First-principles data

With vdW-DF3-opt2, we obtain for V<sub>Na</sub><sup>0</sup> in HgNaF<sub>3</sub> (R3c) (supercell of 40 atoms) (remark: doubtful: a missing or small moment may come from starting with too little spin, or none) a computed width of the largest electronic gap close to E<sub>F</sub> of 1.271 eV. With vdW-DF2, we obtain for HfSn3S3Se5 (P3m1) a computed width of the largest electronic gap close to E<sub>F</sub> of 0.444 eV and a computed E<sub>gap</sub> (HOMO-LUMO) of 0.444 eV. With vdW-DF, we obtain for In<sub>Sc</sub> in ScSb<sub>3</sub>S<sub>6</sub> (P2<sub>1</sub>/m) (1 out of 4) a computed width of the largest electronic gap close to E<sub>F</sub> of 0.609 eV and a computed E<sub>gap</sub> (HOMO-LUMO) of 0.609 eV. With WC, we obtain for V<sub>F</sub><sup>0</sup> in Zn<sub>2</sub>Hg<sub>2</sub>OF<sub>6</sub> (Fd-3m) (supercell of 44 atoms) a computed width of the largest electronic gap close to E<sub>F</sub> of 0.838 eV and a computed E<sub>gap</sub> (HOMO-LUMO) of 0.000 eV. Calculations on Te substituting for Si in diamond cubic Si (Fd-3m) (1 in 54) with DFT-HSE06 (remark: doubtful: a hybrid seldom loses a moment, so this one has probably kept a false state from its start) yield a computed width of the largest electronic gap close to E<sub>F</sub> of 0.829 eV, a total spin magnetic moment of the cell of 0.000 μ_B and a largest atomic spin magnetic moment of 0.000 μ_B. Experiment gives undoped Si (diamond cubic, Fd-3m) a band gap of 1.12 eV (300 K, absorptance spectroscopy with Tauc analysis). Calculations on Zn<sub>2</sub>Hg<sub>3</sub>Te<sub>5</sub> (C2) with PBE0 yield a computed width of the largest electronic gap close to E<sub>F</sub> of 1.301 eV and a computed E<sub>gap</sub> (HOMO-LUMO) of 1.301 eV. Calculations on Ga<sub>2</sub>In<sub>3</sub>N<sub>5</sub> (Cm) with mBJ yield a computed width of the largest electronic gap close to E<sub>F</sub> of 0.979 eV and a computed E<sub>gap</sub> (HOMO-LUMO) of 0.979 eV. Calculations on Be<sub>In</sub> in corundum-type indium oxide (1 out of 12) with DD-r²SCANH yield a computed width of the largest electronic gap close to E<sub>F</sub> of 2.049 eV, a computed E<sub>gap</sub> (HOMO-LUMO) of 0.000 eV, a total spin magnetic moment of the cell of 1 μ_B and a largest atomic spin magnetic moment of 0.301 μ_B. In the lab, undoped In2O3 (corundum (α), R-3c) shows an optical gap of 3.7 eV. Calculations on Mg<sub>Cu</sub> in orthorhombic copper germanate (Pmma) (dopant: Mg, 12.5%) with HSE06+D3(BJ) (remark: not the ground state) yield a computed width of the largest electronic gap close to E<sub>F</sub> of 3.467 eV, a computed E<sub>gap</sub> (HOMO-LUMO) of 3.467 eV, a total spin magnetic moment of the cell of 7 μ_B and a largest atomic spin magnetic moment of 0.779 μ_B. Experiment gives undoped CuGeO3 (orthorhombic chain germanate, Pmma) a band gap of 3.5 eV (optical absorption). With PBEsol+U, we obtain for Se<sub>V</sub> in wolframite-type indium vanadate (P2/c) (1 out of 4) (remark: doubtful: a missing or small moment may come from starting with too little spin, or none) a computed width of the largest electronic gap close to E<sub>F</sub> of 1.597 eV and a computed E<sub>gap</sub> (HOMO-LUMO) of 0.000 eV. With DFT-r2SCAN, we obtain for Li<sub>Mg</sub> in CuAuMgO<sub>4</sub> (Imma) (1 out of 4) a computed width of the largest electronic gap close to E<sub>F</sub> of 0.674 eV and a computed E<sub>gap</sub> (HOMO-LUMO) of 0.000 eV. Calculations on ZnMg<sub>2</sub>O<sub>3</sub> (P4<sub>2</sub>/mmc) with r²SCAN+D3(BJ)-ATM yield a computed width of the largest electronic gap close to E<sub>F</sub> of 2.499 eV and a computed E<sub>gap</sub> (HOMO-LUMO) of 2.499 eV.